Calculated properties

ordered Rb$_{0.5}$Na$_{1.5}$TaWO$_6$ (R$\bar{3}$m, No. 166) | r2SCAN meta-GGA | bulk modulus: 219 GPa
BaDyAuSe$_3$ (Cmcm, No. 63) | r2SCAN+rVV10 | bulk modulus: 54 GPa
CuReO$_4$ (P3$_1$21, No. 152) | r2SCAN+U | bulk modulus: 7 GPa; vs measured: CuReO4 (I41cd): bulk modulus = 26 GPa (295 K, synchrotron X-ray diffraction in a diamond anvil cell with helium)
TlTaO$_3$ (Pm$\bar{3}$m, No. 221) | DFT (PBEsol) | bulk modulus: 206 GPa
HgGa$_2$Si$_4$Se$_2$ (P6$_3$/mmc, No. 194) | r2SCAN+rVV10 | bulk modulus: 39 GPa
IrAlSi$_6$ (R$\bar{3}$m, No. 166) | r2SCAN meta-GGA | bulk modulus: 101 GPa
Nb$_3$Re (Pm$\bar{3}$n, No. 223) | r2SCAN meta-GGA | bulk modulus: 225 GPa
MgWO$_4$ (P$\bar{1}$, No. 2) | r2SCAN+U | bulk modulus: 122 GPa; vs measured: MgWO4 (wolframite, P2/c): bulk modulus = 160 GPa (powder, high-pressure x-ray diffraction)
BaW2O6 (C2/m) | r2SCAN+U | bulk modulus: 91 GPa